Q: What does DFT (r2SCAN) give for HfTi3Si2C6 (P3m1) (+0.75% biaxial strain in the (0001) plane)?
A: The atomic volume is 13 A^3/atom.

Q: What does DFT (r2SCAN) give for BInNP (R3m, no. 160) (at 10 gigapascals)?
A: The atomic volume is 13 A^3/atom.

Task: estimate the PET-OMat-S (machine-learned potential) result for the Zr-Ti-Ag-In compound ZrTi2AgIn2 (I4/mmm, no. 139).
Answer: atomic volume 20 A^3/atom

Q: What does DFT (LDA) give for the lithium lanthanum rhodium antimonide LiLaRhSb (F-43m, no. 216)?
A: The atomic volume is 19 A^3/atom.

Q: What does DFT-PBEsol give for BaF2 (P-62m)?
A: The atomic volume is 17 A^3/atom.
When BaF2 (Fm-3m) is measured, the volume is 19.86 Å³/atom (diffraction).

Q: What does DFT (r2SCAN) give for AsRh2SbSe2 (P21, no. 4)?
A: The atomic volume is 19 A^3/atom.

Q: What does PET-OMat-S (machine-learned potential) give for ordered CdS0.8Se0.2 (R3m, no. 160) (at 2 gigapascals)?
A: The atomic volume is 26 A^3/atom.

Task: estimate the r2SCAN+D4 result for ordered Mg0.5Cd0.5F2 (I41md, no. 109).
Answer: atomic volume 13 A^3/atom

Task: estimate the PBE0 result for the molybdenum chloride MoCl3 (R-3c, no. 167) (remark: not the ground state).
Answer: atomic volume 23 A^3/atom
In experiments on MoCl3 (C2/c), the volume is 22.32 Å³/atom (diffraction).

Task: estimate the DFT (r2SCAN) result for Cu2InGaS4 (I-42m).
Answer: atomic volume 20 A^3/atom

Task: estimate the hybrid DFT (HSE06) result for the thallium lithium iridium chloride Tl2LiIrCl6 (I4/m, no. 87).
Answer: atomic volume 24 A^3/atom

Task: estimate the MACE-MPA-0 (machine-learned potential) result for the iridium aluminum germanide Ir5Al4Ge (P4/mmm, no. 123).
Answer: atomic volume 14 A^3/atom

Q: What does DFT-PBEsol give for Al2S2Se (I41md)?
A: The atomic volume is 24 A^3/atom.

Task: estimate the DFT-PBEsol result for the tantalum niobium antimonide TaNb2Sb3 (Imm2, no. 44) (at 3 gigapascals).
Answer: atomic volume 20 A^3/atom

Task: estimate the hybrid DFT (HSE06) result for GeP2 (Pa-3, no. 205).
Answer: atomic volume 17 A^3/atom

Q: What does DFT-PBEsol give for the magnesium cadmium zinc oxide Mg4CdZnO6 (P-3m1, no. 164)?
A: The atomic volume is 10 A^3/atom.

Task: estimate the DFT-PBEsol result for Cr3Si-type Nb3Si ((001) biaxial strain, ε = +1%).
Answer: atomic volume 16 A^3/atom
As measured, unstrained Nb3Si (Pm-3m) has a volume of 18.79 Å³/atom (diffraction).

Q: What does CHGNet 0.3.0 (machine-learned potential) give for Al (Cmcm)?
A: The atomic volume is 18 A^3/atom.
Experimentally, Al (Fm-3m) has a volume of 16.60 Å³/atom (diffraction).

Q: What does WC give for the Li-Rh-In compound LiRhIn2 (Fm-3m, no. 225)?
A: The atomic volume is 17 A^3/atom.

Task: estimate the r2SCAN+D3(BJ) result for the calcium molybdenum oxide CaMo2O4 (Cmcm, no. 63).
Answer: atomic volume 11 A^3/atom

Q: What does DFT (r2SCAN) give for the Nb-In compound Nb3In (Cmmm, no. 65)?
A: The atomic volume is 19 A^3/atom.
Experimentally, Nb3In (Pm-3n) has a volume of 18.64 Å³/atom (diffraction).

Task: estimate the DFT-PBEsol result for ZnNiH3 (Pm-3m).
Answer: atomic volume 7 A^3/atom

Q: What does DFT (r2SCAN) give for rock-salt HfN?
A: The atomic volume is 12 A^3/atom.
Measurements on it find a volume of 11.53 Å³/atom (diffraction).

Task: estimate the WC result for the barium mercury cadmium arsenide Ba3Hg2Cd2As4 (P-3m1, no. 164).
Answer: atomic volume 28 A^3/atom

Task: estimate the SevenNet-0 (machine-learned potential) result for rhombohedral AlLaO3 (R-3c, no. 167).
Answer: atomic volume 11 A^3/atom
In experiments on AlLaO3 (R-3c), the volume is 11.05 Å³/atom (diffraction).

Q: What does hybrid DFT (HSE06) give for the Nb-Ni compound Nb5Ni (Cmmm, no. 65) ((001) biaxial strain, ε = +2%)?
A: The atomic volume is 17 A^3/atom.
In the lab, unstrained Nb5Ni (Fd-3m) shows a volume of 16.44 Å³/atom (diffraction).

Q: What does r2SCAN+SOC give for the zirconium titanium tantalum silicide ZrTi3Ta4Si4 (I4mm, no. 107)?
A: The atomic volume is 17 A^3/atom.

Q: What does hybrid DFT (HSE06) give for hexagonal Si2V?
A: The atomic volume is 12 A^3/atom.
As measured, Si2V (P6422) has a volume of 12.82 Å³/atom (diffraction).

Q: What does rev-vdW-DF2 give for CuAl2-type Ta2Ni (I4/mcm) (+2% biaxial strain in the (100) plane)?
A: The atomic volume is 16 A^3/atom.
Experimentally, unstrained Ta2Ni (I4/mcm) has a volume of 15.55 Å³/atom (diffraction).

Q: What does HSE12 give for TaSTe (F-43m)?
A: The atomic volume is 24 A^3/atom.

Q: What does PBEsol+D3(BJ) give for AlAs2In3PSb (Cm, no. 8)?
A: The atomic volume is 27 A^3/atom.

Q: What does DFT-PBEsol give for K2SrCd2S4 (C2/m)?
A: The atomic volume is 27 A^3/atom.